Computed values

Cs2PtC2 (space group P-3m1) | r2SCAN | mh* (harmonic average over directions): 0.389 mₑ
Sn3SiGe2O12 (space group P2, #3) | rigid-ion Morse (force field) (remark: doubtful: it relaxed to a cell whose proportions differ from the given one's by over 8%) | cell volume per atom: 18.3 Å^3/atom
LuYCo4 intermetallic (space group F-43m, #216) | PBE | a: 7.114 Å | calculated density: 9.216 g/cc | mean nearest-neighbour (NN) spacing: 2.654 Å | minimum distance from Y to its nearest neighbors: 2.950 Å | longest Y–neighbour distance in the first coordination sphere: 3.081 Å
MgCdCl4 (magnesium cadmium chloride), two-dimensional (2D) nanosheet, +1.5% biaxial strain in its plane | PBEsol | ionization potential (IP): 7.95 eV
InAlPSb (space group P3m1) | PBE | enthalpy of formation: -0.22 eV/atom
fluorite-type MgF2, -1% uniaxial strain along [110] | vdW-DF-cx | calculated direct band gap: 6.861 eV; vs lab value: unstrained MgF2 (P42/mnm): band gap 12.4 eV (reflectance)
MnCu2Al Heusler alloy (space group Fm-3m, #225) | PBEsol | a: 5.846 Å | calculated density: 6.949 g/cc | mean nearest-neighbour (NN) spacing: 2.531 Å; vs lab value: a = 5.98 Å (cF16), density 6.55 g/cm³ (bcc, 298 K)
InCuO (indium copper oxide) (space group C2/c, #15), at 5 GPa | LDA (remark: doubtful: the average over energy may be far from the value at the Fermi level itself, and can even change the other way) | near-Fermi-level density of states (DOS, window half-width ≈ 0.4 eV): 0.200 states/eV per atom
Ga8Te3Se3S2 (space group Cm, #8) | SevenNet-0+D3(BJ) (machine-learned potential) | lowest Γ-point phonon frequency excluding acoustic modes (imaginary reported as negative): 15.98 cm^-1
RbFeAsO4 (space group Pna21) | PBE+U | a: 9.290 Å | b-axis length: 9.681 Å | c lattice constant: 5.683 Å
Hf5S6Se4 (space group P-3m1, #164), P-3m1 order with 20% unlike pairs | PBE+D3(BJ) | relative energy E_rel (reference: P3m1 ordering): -0.100 meV atom⁻¹
Al3P2As (space group P3m1, #156), +0.8% biaxial strain in the (0001) plane | SevenNet-0 (machine-learned potential) | E(ε) − E(0): 1.341 meV atom⁻¹ | average of the two in-plane principal stresses (tension taken as positive): 1.240 GPa